Calculated properties

Compound & Space group & Case & experiment & Method & Calculated energy gap [eV] \\
\hline
HfNbVTiO8 & Pmmm & - & - & DFT (PBEsol) & 0.00 \\
m-ZrO$_2$ (010) & - & 7.9 Å film & bulk ZrO2 (P21/c): band gap 5.5 eV & HSE06@PBE & 3.58 \\
WHfSe$_4$ & Cm & nanosheet, 1 layer & - & r2SCAN+rVV10 & 0.00 \\
In$_4$YGaAl$_6$N$_{12}$ & P1 & - & - & HSE06 hybrid DFT & 2.81 \\
B20 CoSi (001) & - & 8.9 Å film & - & SCAN & 0.00 \\
rhombohedral Bi$_2$Te$_3$ & - & nanosheet, 1 layer & Bi2Te3 (rhombohedral tetradymite, R-3m): band gap 0.14 eV (film, 10 layers, 300 K, ARPES) & DFT-LDA & 0.95 \\
CdSe & - & (10$\bar{1}$0)-oriented film, about 15 Å thick & - & PBE0@PBE & 2.47 \\
Y2O3 & R-3c & (0001) surface, 10.1 Å film & bulk Y2O3 (cubic, Ia-3): band gap 5.6 eV & optB86b-vdW & 2.00 \\